DFT results

[PBE] terbium iron germanide Tb₄Fe₇Ge₆ (Im-3m): formation energy = -0.38 eV/atom
[PET-OMat-S (machine-learned potential)] intermetallic RhCuAl₄ (Cmmm) (remark: without LO-TO splitting): highest zone-center phonon = 371 cm-1
[r2SCAN] PtHfS₂Te₂, ultrathin sheet (remark: doubtful): work function = 4.53 eV
[Stillinger-Weber (force field)] MoSSe, ultrathin sheet, -1% biaxial strain in its plane (remark: without LO-TO splitting): highest zone-center phonon = 490 cm-1
[GLLB-SC] ordered Ga₀.₅Al₀.₅N (Cm), -3.6% biaxial strain in the (100) plane, other dimensions held: hole mass (harmonic mean over directions) = 0.651 m_e
[r2SCAN] Li₅F₃Cl₂ (R-3m), at 1.5 GPa: change in volume = -2.478 %
[LDA] ordered In₀.₅GaAl₀.₅O₃ (Cm), at 3 GPa: electron effective mass = 0.23 m_e
[SevenNet-0+D3(BJ) (machine-learned potential)] TaK₂SbO₆ (Fm-3m), at 9 GPa: volume = 12.2 Å³/atom
[Tersoff (force field)] Si: Vickers hardness (empirical estimate) = 7.803 GPa, longitudinal speed of sound in a polycrystal = 8.462 km/s, transverse speed of sound in a polycrystal = 4.712 km/s, elastic Debye temperature = 575.1 K [lab value: Knoop hardness 1150 kgf/mm² (cubic, 298 K), longitudinal speed of sound 8430 m/s, transverse speed of sound 5.84 km/s (approximate, anisotropic), Debye temperature 650 K (diamond, 0 K)]
[WC] ZrWTi2C4 (R-3m), +3% biaxial strain in the (0001) plane: density of states within about 0.2 eV of the Fermi level = 0.331 states/eV per atom
[r²SCAN+rVV10] In4S3Te3 (Immm), at 2 GPa: density of states within about 0.2 eV of the Fermi level = 0.413 states/eV per atom
[PBE+D3(BJ)] In2SeS (P-6m2), -0.5% uniaxial strain along [11-20] (remark: doubtful: the differences between the cells may be largely numerical noise or rounding): electron effective mass = 0.10 m_e
[r2SCAN] intermetallic NbMo₂ (P-3m1), +3.6% biaxial strain in the (0001) plane (remark: without LO-TO splitting): highest zone-center phonon = 214 cm-1
[PBEsol+D3(BJ)] rutile GeO2 (P42/mnm), +1% biaxial strain in the (001) plane: volume = 9.5 Å³/atom [lab value: unstrained GeO2 (P42/mnm): volume 9.22 Å³/atom (diffraction)]
[Stillinger-Weber (force field)] ordered CdS₀.₅Se₀.₅ (P-4m2) (remark: without LO-TO splitting): highest zone-center phonon = 368 cm-1
[PBE] Pt3NiGe2Si2 (Pm) (remark: doubtful: it includes the strain energy of another functional's geometry): formation energy = -0.52 eV/atom
[r2SCAN] rock-salt RbBr (Fm-3m), +3% biaxial strain in the (110) plane: hole mass (harmonic mean over directions) = 1.670 m_e
[PBE] TiSiO4 (F-43m), on the lattice of ZrSiO4: mean distance to the nearest neighbour = 1.728 Å, mean distance from the Ti site to its 4 nearest neighbours = 1.890 Å
[PBE] Ta3Zr5Si8 (Pmm2): volume = 17.5 Å³/atom
[r2SCAN] rubidium vanadium oxide Rb₄V₂O₅ (P2₁/c): magnetic moment = 0.00 μB/atom
[PBEsol] In (I4/mmm): volume = 25.2 Å³/atom [lab value: volume 26.02 Å³/atom (diffraction)]
[GW (G0W0 from PBE)] GeSi₂ (P3m1): computed smallest direct gap = 1.736 eV
[PBE] ordered La₂Hf₀.₅Ti₁.₅O₇ (R-3m), -3.6% biaxial strain in the (0001) plane, other dimensions held: hole mass (harmonic mean over directions) = 0.660 m_e, energy relative to the unstrained cell = 50.38 meV/atom, mean in-plane stress, positive in tension = -17.83 GPa
[PBE+D3(BJ)] HfCl4 (P2/c), -3% uniaxial strain along [001], other dimensions held: electron effective mass = 2.25 m_e
[rev-vdW-DF2] ZrWSe₂Te₂ (P3m1): density = 7.562 g/cm³, mean distance to the nearest neighbour = 2.708 Å, lattice constant a = 3.593 Å, lattice constant c = 27.04 Å, mean distance from the Zr site to its 6 nearest neighbours = 2.739 Å
[PBEsol] BiInH6 (Fm-3m): density = 4.288 g/cm³, mean distance to the nearest neighbour = 1.946 Å, lattice constant a = 7.994 Å, mean distance from the In site to its 6 nearest neighbours = 1.928 Å
[MACE-MPA-0+D3(BJ) (machine-learned potential)] LiCuAg6O4 (C2): volume = 14.1 Å³/atom
[PBE] intermetallic NiCu (Cmmm): mean Fermi velocity = 3.187 10⁵ m/s, energy relative to the P-6m2 structure = 35.84 meV/atom
[rigid-ion Morse (force field)] MgZnO2 (Cmmm), +1.6% biaxial strain in the (001) plane, other dimensions held: energy relative to the unstrained cell = 4.430 meV/atom, mean in-plane stress, positive in tension = 3.475 GPa
[PBE+D3(BJ)] zinc aluminum telluride ZnAl₂Te₄, ultrathin sheet: computed band gap = 0.00 eV
[MACE-MPA-0 (machine-learned potential)] intermetallic Mo₅Cr₂ (Fmmm), +2% biaxial strain in the (001) plane: energy relative to the unstrained cell = 15.58 meV/atom, mean in-plane stress, positive in tension = 8.165 GPa
[rev-vdW-DF2] scandium bismuth sulfide Sc₂Bi₂S₃ (R-3m): formation energy = -0.78 eV/atom